{"compound": "Mo₃W₂S₄Se₆", "space_group": "Cm", "method": "HSE06+D3(BJ)", "theoretical E_gap [eV]": 1.41}
{"compound": "Sn₄ZrS₆Se₄", "space_group": "P3m1", "system": "sulfur-site tellurium (site 4 of 6), 1 in 18", "method": "r²SCAN+D3(BJ)", "energy of substitution [eV]": 0.83}
{"compound": "simple cubic polonium(311) slab", "system": "5.0 Å film", "method": "r²SCAN+D3(BJ)", "remark": "doubtful: it includes the strain energy of another functional's geometry", "γ_surf [J/m2]": 0.43}
{"compound": "FeCu2Al4", "space_group": "I4/mmm", "method": "DFT (r2SCAN)", "E_form [eV per atom]": -0.18}
{"compound": "Fe₁₁Si₅", "space_group": "Pm3̄m", "system": "silicon-site vanadium (site 1 of 3), 20% V", "method": "PBEsol+DMFT", "maximum dynamically screened moment of a d shell in the paramagnetic state [μ_B]": 2.349, "largest instantaneous d-shell magnetic moment [μ_B]": 2.611}
{"compound": "AlMo₂TiC₂ MAX phase", "system": "molybdenum-site lead, 1 in 16", "method": "DFT-PBEsol", "energy of substitution [eV]": 5.36}
{"compound": "D019 SnTi₃", "system": "tin-site platinum, 16.7% Pt", "method": "hybrid DFT (HSE06)", "remark": "doubtful: the average over energy may be far from the value at the Fermi level itself, and can even change the other way", "density of states within about 0.4 eV of the Fermi energy [states/eV per atom]": 0.681}
{"compound": "In₂ZnMg₃(110) slab", "space_group": "P4/mmm", "system": "4.4 Å film", "method": "DFT-PBEsol", "vacuum work function [eV]": 3.80}
{"compound": "In₂AgAuNi(112̄0) slab", "space_group": "P3m1", "system": "4.4 Å film", "method": "DFT-PBEsol", "remark": "doubtful", "density of states within about 0.2 eV of the Fermi energy [states/eV per atom]": 0.550}
{"compound": "TiSTe", "space_group": "P2/m", "system": "tellurium-site selenium, 1 in 8", "method": "MACE-MPA-0 (machine-learned potential)", "remark": "doubtful: it includes the strain energy of another functional's geometry", "energy of substitution [eV]": -0.70}
{"compound": "SmN", "space_group": "Fm-3m", "method": "optB86b-vdW+U", "magnetic moment [μB per atom]": 2.50, "measured": "net moment 0.0175 μB/atom (roughly, with spin and orbital parts nearly cancelling)"}
{"compound": "GaSc₃O(110) slab", "space_group": "Cmcm", "system": "9.5 Å film", "method": "DFT-PBEsol", "γ_surf [J/m2]": 1.55}
{"compound": "C15 TiCo2", "space_group": "Fd-3m", "system": "Mn substituting for Co, 1 in 16", "method": "DFT-PBEsol", "cell length a [Å]": 6.558, "mean distance between the dopant and its 6 nearest neighbours [Å]": 2.292, "volume change per atom [%]": 0.244}
{"compound": "Ti2TaAl9", "space_group": "C2/m", "system": "(100) surface, 20.5 Å film", "method": "r²SCAN+SOC", "vacuum work function [eV]": 4.29}
{"compound": "Fe3Co2Ni", "space_group": "P4mm", "method": "DFT-PBEsol", "volume [Å3/atom]": 10.7}
{"compound": "V₃Ti", "space_group": "Fm3̄m", "system": "neutral vanadium monovacancy (next to 4 Ti and 4 V), 32-atom cell", "method": "DFT-PBEsol", "density of states within about 0.4 eV of the Fermi energy [states/eV per atom]": 1.593}
{"compound": "SnGeSi₄", "space_group": "I4̄m2", "method": "DFT-PBEsol", "lowest Γ-point phonon frequency excluding acoustic modes (imaginary reported as negative) [cm⁻¹]": 75.12}
{"compound": "MgIrRhAl", "space_group": "F-43m", "system": "neutral Al vacancy, 32-atom cell", "method": "DFT (LDA)", "density of states within about 0.4 eV of the Fermi energy [states/eV per atom]": 0.509}
{"compound": "SnAu₂BaS₄", "space_group": "I222", "method": "SevenNet-l3i5 (machine-learned potential)", "E_form [eV per atom]": -0.74}
{"compound": "Bi₂Sn₂Cu₃Au", "space_group": "P3m1", "method": "DFT-PBEsol", "density of states within about 0.4 eV of the Fermi energy [states/eV per atom]": 0.404}
{"compound": "Li₆PO₅Cl", "space_group": "F4̄3m", "system": "neutral native chlorine interstitial, 52-atom cell", "method": "hybrid DFT (HSE06)", "theoretical largest energy gap near the Fermi level [eV]": 6.028, "theoretical ε(lowest unoccupied) − ε(highest occupied) [eV]": 1.067, "net spin magnetisation per cell [μ_B]": 1, "largest local magnetic moment (spin contribution) [μ_B]": 0.500}
{"compound": "Al₅Ag₄(100) slab", "space_group": "I4/mmm", "system": "17.1 Å film", "method": "DFT-PBEsol", "remark": "doubtful", "density of states within about 0.2 eV of the Fermi energy [states/eV per atom]": 0.357}
{"compound": "Cd₂Cs₂SPo₂", "space_group": "C2/m", "system": "neutral cadmium monovacancy, 28-atom cell", "method": "DFT-PBEsol", "greatest distance moved by any host atom [Å]": 0.334}
{"compound": "ScPb2BiO6", "space_group": "P21/c", "system": "(010) surface, 5.8 Å film", "method": "HISS+SOC", "E_vac − E_VBM [eV]": 6.30}
{"compound": "RhCoNi4Al6", "space_group": "Pmm2", "system": "neutral Ni vacancy (site 2 of 4), 24-atom cell, from the pure elements", "method": "SevenNet-0 (machine-learned potential)", "energy of formation [eV]": 0.98}
{"compound": "Al₃GaRh₄", "space_group": "P4/mmm", "system": "rhodium-site gold, 1 in 16", "method": "PET-OMAD-S (machine-learned potential)", "energy of substitution [eV]": 1.92}
{"compound": "rocksaline MoMgN₂", "system": "magnesium-site gallium, 1 in 8", "method": "DFT-PBEsol", "energy of substitution [eV]": 3.15}
{"compound": "RhPt8", "space_group": "I4/mmm", "method": "r²SCAN+SOC", "volume [Å3/atom]": 15.1}
{"compound": "Ag₂Mn₂AsS₆(110) slab", "space_group": "C2/m", "system": "10.1 Å film", "method": "DFT-PBEsol", "remark": "not the ground state", "magnetic moment [μB per atom]": 0.48}
{"compound": "GaIn₂PAs₂", "space_group": "Pm", "method": "hybrid DFT (HSE06)", "theoretical E_gap [eV]": 0.87}
{"compound": "Au₂TlKTe₂", "space_group": "P3̄m1", "system": "neutral native potassium interstitial, 24-atom cell, from the pure elements", "method": "DFT-PBEsol", "energy of formation [eV]": 0.23}
{"compound": "SnVHf₁₀Sb₄", "space_group": "C2", "system": "hafnium-site zirconium (6-fold site), 1 in 20", "method": "PBEsol+DMFT", "maximum dynamically screened moment of a d shell in the paramagnetic state [μ_B]": 0.476, "largest instantaneous d-shell magnetic moment [μ_B]": 1.952}